Calculated properties

Formula	Space group	System	experiment	Theory	Remark	Result
monoclinic Ag2GeS3	Cc	-	Ag2GeS3 (Cmc21): smallest direct gap = 2.13 eV (powder, UV-vis diffuse reflectance)	DFT-HSE06	-	theoretical min. direct gap 1.573 eV
niobium oxide dibromide (NbOBr2)	-	sheet	-	mTASK	-	electron affinity 4.29 eV
tetragonal cadmium(II) oxide (CdO)	I4/m	neutral vacant oxygen site (VO), 24-atom supercell, Cd-rich conditions	-	DFT-PBEsol	-	energy of formation 0.53 eV
2H-gallium(II) sulfide	-	zirconium at the gallium position (ZrGa), 1 out of 16	-	DFT (LDA)	-	net spin magnetization integrated over the cell 1.032 μ_B; maximum spin magnetic moment on a single atom 0.420 μ_B
orthorhombic UMoC2	Pnma	-	-	r2SCAN+SOC	doubtful: it includes the strain energy of another functional's geometry	enthalpy of formation -0.47 eV per atom
(110) cubic TiWMoAl surface	F-43m	film thickness 6.6 Å	-	PET-OMAD-S (machine-learned potential)	-	surface formation energy 2.31 J m-2
ScPd5Ag2	I4/mmm	-	-	DFT-HSE06	-	theoretical bandgap energy 0.00 eV
(110) tetragonal Ta3Nb2Au surface	P4/mmm	film thickness 9.4 Å	-	DFT-HSE06	-	work function φ 4.65 eV
triclinic Ta3WS6Te2	P1	neutral vacant sulfur site (VS) (site 4 of 6), relative to the pure elements, supercell of 24 atoms	-	rVV10	-	energy of formation 3.00 eV
monoclinic Ca4MnHgO6	C2/m	-	-	r2SCAN+rVV10	doubtful	harmonic mean of the directional hole effective masses 2.686 mₑ
tetragonal BaSr2AlO	P4/mmm	-	-	r2SCAN+rVV10	-	average DOS within approximately ±0.4 eV of the Fermi level 0.666 states/eV per atom
monoclinic trivanadium silicide (V3Si)	C2	-	-	DFT-r2SCAN	-	average DOS within approximately ±0.4 eV of the Fermi level 0.826 states/eV per atom